crystal; symmetry; system; measured; functional; remark; maximum zone-center phonon frequency (no LO-TO splitting) [1/cm]
TaB2 (tantalum diboride); P63/mmc, no. 194; -; -; GGA-PBEsol; without LO-TO splitting; 895
Ta2TiSi6; C222, no. 21; -; -; MACE-MPA-0 (machine-learned potential); without LO-TO splitting; 409
HfSe2 (hafnium diselenide); -; nanosheet; -; GGA-PBEsol; without LO-TO splitting; 227
fluorite-type cobalt disilicide; Fm-3m, no. 225; at 6 GPa; -; r²SCAN; without LO-TO splitting; 368
As2Se3 (arsenic triselenide); C2/m, no. 12; -; -; rVV10; without LO-TO splitting; 227
HfSSe; P-3m1, no. 164; -; -; PBE+D3(BJ); without LO-TO splitting; 319
zinc-blende mercury selenide; -; +2.4% biaxial strain in the (001) plane, other dimensions held; unstrained HgSe (F-43m): highest zone-centre phonon 133 cm⁻¹ (90 K, Raman scattering); GGA-PBEsol; without LO-TO splitting; 112
ordered Ga0.5In0.5YN2; P4/mmm, no. 123; -; -; PET-MAD-S 1.6 (machine-learned potential); without LO-TO splitting; 697
ZnSnN2 (zinc tin nitride); R3m, no. 160; -; -; PET-MAD-S 1.6+D3(BJ) (machine-learned potential); without LO-TO splitting; 666
ordered AlP0.2As0.8; I-4, no. 82; -4.5% biaxial strain in the (001) plane; -; PET-OMat-S+D3(BJ) (machine-learned potential); without LO-TO splitting; 449
Ba2InNbO6 (barium indium niobate); P4/mmm, no. 123; +3% biaxial strain in the (001) plane; -; SevenNet-l3i5 (machine-learned potential); without LO-TO splitting; 752
WMo2; P-3m1; +1% biaxial strain in the (0001) plane, other dimensions held; -; EAM (force field); without LO-TO splitting; 245
hcp copper; P63/mmc, no. 194; +2% biaxial strain in the (11-20) plane; -; DFT-LDA; without LO-TO splitting; 238
ordered TiSi0.5Ge0.5O4; Imm2, no. 44; -; -; SevenNet-0+D3(BJ) (machine-learned potential); without LO-TO splitting; 836
SiO2 (silica); I41/amd, no. 141; -2.4% uniaxial strain along [100]; unstrained SiO2 (P42/mnm): highest zone-centre phonon 966.2 cm⁻¹ (Raman); non-SCC DFTB (tight binding); without LO-TO splitting; 1130
ordered Ca0.5Sr0.5NbO3; P4/mmm, no. 123; -; -; MACE-MPA-0 (machine-learned potential); without LO-TO splitting; 653